Calculated properties

Formula & Symmetry & observed & Theory & Volume per atom [Å³ per atom] \\
\hline
cubic elemental chromium & Im-3m, cubic & volume = 11.99 Å³/atom (diffraction) & MEAM (force field) & 12 \\